Simulation summary

monoclinic SbB3O6 in C2, #5 was studied in DFT (PBEsol), where its formation enthalpy equals -2.23 eV per atom. BaPdAlSi2 in I-4m2 was studied in r²SCAN+rVV10, where its formation enthalpy equals -0.57 eV per atom. B2 PdCu in Pm-3m, #221 was studied in optB88-vdW, where its formation enthalpy equals -0.11 eV per atom. As measured, PdCu (Pm-3m) has a formation enthalpy of -25.3 kJ/mol. Within DFT (r2SCAN), tetragonal YLu3Zn2In2 in P-4m2, #115 is found to have a formation enthalpy of -0.45 eV per atom. Within MACE-MPA-0 (machine-learned potential), RbSrMg4 in F-43m is found to have a formation enthalpy of 0.08 eV per atom. Within hybrid DFT (HSE06), orthorhombic Pd3O4 in Cmmm, #65 is found to have a formation enthalpy of -0.02 eV per atom. Within r²SCAN-L, trigonal YPd2AlGa2 in P-3m1, #164 is found to have a formation enthalpy of -0.73 eV per atom. KLiCdSe2 in P3m1 was studied in LAK (remark: doubtful: it includes the strain energy of another functional's geometry), where its formation enthalpy equals -1.20 eV per atom. rhombohedral LaNiPtGa in R3m, #160 was studied in hybrid DFT (HSE06), where its formation enthalpy equals -0.86 eV per atom. Within SevenNet-l3i5 (machine-learned potential), rhombohedral Ga2Al3P3N2 in R3m, #160 is found to have a formation enthalpy of -0.45 eV per atom. tetragonal CsNa2TaS4 in I-42m, #121 was studied in rSCAN, where its formation enthalpy equals -1.41 eV per atom. SrMgF4 in I41/a was studied in hybrid DFT (HSE06), where its formation enthalpy equals -3.84 eV per atom. tetragonal MoGaSb in I4mm, #107 was studied in r²SCAN+D3(BJ)+SOC, where its formation enthalpy equals -0.07 eV per atom. Within DFT-LDA, orthorhombic InSbS3 in Cmc21, #36 is found to have a formation enthalpy of -0.48 eV per atom. Within DFT-LDA, orthorhombic HfTa2Ge2Si4 in C222, #21 (remark: doubtful: it includes the strain energy of another functional's geometry) is found to have a formation enthalpy of -0.51 eV per atom. tetragonal MgZnSi2P4 in I-4, #82 was studied in DFT (PBEsol), where its formation enthalpy equals -0.35 eV per atom.